| formula | symmetry | case | method | calculated energy gap [eV] | experiment |
|---|---|---|---|---|---|
| Al6P2AsSb3 | P3m1 | on the lattice of Ga6P2AsSb3 | r2SCAN0 | 1.79 | - |
| tetragonal Ta₂Se | P4/nmm, no. 129 | uniaxially strained by +2.4% along [100], zero transverse strain | r2SCAN+D3(BJ) | 0.00 | unstrained Ta2Se (P4/nmm): band gap = 0 eV (a metal, no gap) |
| antiperovskite La3InN | Pm-3m | - | HSEsol | 0.00 | - |
| tetragonal Rh₂CuSn | I4/mmm, no. 139 | - | optPBE-vdW | 0.00 | - |